Calculated properties

At the BEEF-vdW level, ZrTaCoNi₃ (R3m, #160) shows an energy of mixing ΔE_mix (reference states: ZrTaCo₄ and ZrTaNi₄, both in space group F4̄3m) of -3.278 meV atom⁻¹.
According to HSE06, Zr7TaHg8 (C2/m) (far pair) (remark: doubtful: it includes the strain energy of another functional's geometry) has a pair interaction energy (negative = attractive) of -0.035 eV.
At the r²SCAN-L level, TiSnTaS₆ (Cm, #8) shows a density of states N(E) averaged over approximately EF ± 0.4 eV of 0.345 states/eV per atom.
According to r2SCAN, CaTiSb₂(112̄0) (R3m, #160) (6.0 Å thin film) has an ionization energy of 3.50 eV.
According to r2SCAN, CrIr₂Rh (I4̄m2, #119) has a density of states N(E) averaged over approximately EF ± 0.4 eV of 0.913 states/eV per atom, an electron spin polarization in an energy window around EF of 16.84 % and a maximum atom-resolved spin moment of 2.311 μB.
At the PBEsol level, a Lu_Sr center in SrWO₄ (C2/c, #15) (1 out of 4) (remark: doubtful: the cell isn't fully relaxed) shows a total magnetic moment per cell of 0.708 μB and a maximum atom-resolved spin moment of 0.194 μB.
At the LDA level, Sc₆AlGaO (F4̄3m, #216) shows a bulk modulus K of 88 GPa.
At the WC level, KAsF6 (R-3m) shows a volume per atom of 15.1 Å³ per atom. Experimentally, it has a volume of 14.11 Å³/atom (diffraction).
At the LDA level, InGa₂AsSb₂(010) (Cm, #8) (4.3 Å thin film) shows an electron affinity (EA) of 3.88 eV.
According to HSE06, an As_Sn center (4-fold site) in La₂Rh₄GaSn₃ (C222, #21) (1 out of 9) (remark: doubtful: it includes the strain energy of another functional's geometry) has a substitutional energy of -1.03 eV.
According to r²SCAN+rVV10, a neutral Ni vacancy (site 2 of 3) in Co5Ni3Si4 (Pm) (24-atom cell) has a density of states N(E) averaged over approximately EF ± 0.4 eV of 0.772 states/eV per atom.
According to r2SCAN, SrIrNiSb₂(100) (P4/nmm, #129) (11.4 Å thin film) has a surface energy of 0.80 J m⁻².
According to PBEsol, Ag substituting for Mg in MgTe (F-43m) (1 in 27) has a calculated largest spacing between adjacent energy levels near the Fermi level of 2.093 eV and a calculated HOMO-LUMO gap of 0.000 eV. Measurements on undoped MgTe (zincblende, F-43m) find a band gap of 3.4 eV (direct, low temperature).
According to HSE06, PbCdSn₂Te₄(010) (C2/m, #12) (8.8 Å thin film) (remark: doubtful: it includes the strain energy of another functional's geometry) has a surface energy of 0.16 J m⁻².
According to r2SCAN, an As_In center in CuAu-type CuInS₂ (1 out of 8) has a substitutional energy of 2.55 eV.
According to PBEsol, Fe₅Pd₇(100) (C2/m, #12) (19.8 Å thin film) has a work function Φ of 4.51 eV.
At the PBEsol level, Ta₄NbSe₄ (I4/m, #87) shows a density of states N(E) averaged over approximately EF ± 0.4 eV of 0.507 states/eV per atom and an energy of mixing ΔE_mix (reference states: Nb₅Se₄ and Ta₅Se₄, both in space group I4/m) of 18.22 meV atom⁻¹.
According to OFR2, Na₃ScBr₆(0001) (P3̄1c, #163) (12.9 Å thin film) has a calculated band gap Eg of 3.74 eV.
According to HSEsol, PbSbO₂I(110) (P2₁/m, #11) (11.0 Å thin film) (remark: doubtful: it includes the strain energy of another functional's geometry) has a surface energy of 0.35 J m⁻².
At the HSE12s level, a Mg_Sb center in rhombohedral Sb (1 out of 32) shows a density of states N(E) averaged over approximately EF ± 0.4 eV of 0.167 states/eV per atom.
At the SG4 level, NiAlGe(110) (F4̄3m, #216) (3.9 Å thin film) (remark: doubtful) shows a work function Φ of 4.60 eV.
At the r2SCAN level, Sc₆GeSe₂S₃(010) (C2/m, #12) (16.8 Å thin film) shows a density of states N(E) averaged over approximately EF ± 0.2 eV of 0.492 states/eV per atom.
At the PET-OMAD-S (machine-learned potential) level, MgRu₂Ge₂ (I4/mmm, #139) shows a volume per atom of 16.8 Å³ per atom.
According to HSE06, VOF(001) (P4₁2₁2, #92) (6.1 Å thin film) has a mean nearest-neighbour distance of 1.869 Å, an extent of the slab's atomic coordinates along the surface normal of 4.738 Å and a shortest interatomic distance of 1.799 Å.
At the PBEsol+DMFT level, FePtTe₄ (P2/m, #10) shows a long-time d-shell moment in the paramagnet (maximum over sites) of 0.775 μB, an instantaneous d-shell moment (maximum over sites) of 1.750 μB and a quasiparticle mass renormalization of 1.626.
At the r2SCAN level, UNi₄Zn (F4̄3m, #216) shows a density of states N(E) averaged over approximately EF ± 0.4 eV of 1.185 states/eV per atom.
According to r2SCAN, Bi₃Te₂Se₂(110) (C2/m, #12) (8.3 Å thin film) has a surface energy of 0.24 J m⁻².
According to PBEsol, N substituting for O (next to 2 In and 1 Ir) in IrInO4 (P21/c) (1 in 16) has a density of states N(E) averaged over approximately EF ± 0.4 eV of 0.516 states/eV per atom.
According to HSE06, a Ta_V center in VAgGa (P4/nmm, #129) (1 out of 8) has a substitutional energy of 0.49 eV.
According to r2SCAN, Mn5ZnGa4 (P4/mmm) has a lattice parameter a of 2.693 Å, a c-axis length of 18.68 Å, a ρ of 7.590 g cm⁻³, a mean nearest-neighbour distance of 2.665 Å and a shortest interatomic distance of 2.659 Å.
At the PBEsol level, Cd substituting for Ge in PdNiGe (P4/nmm) (1 in 8) shows a lattice parameter a of 3.583 Å, a c-axis length of 6.324 Å, an avg. dopant–NN distance (9 neighbors) of 2.631 Å and a ΔV/V (per-atom volumes) of 1.821 %.
According to HSE06, a neutral Sb-on-In antisite in In2Al2AsSb3 (P-4m2) (32-atom cell, from the pure elements) (remark: doubtful: it includes the strain energy of another functional's geometry) has a defect formation energy of 1.93 eV.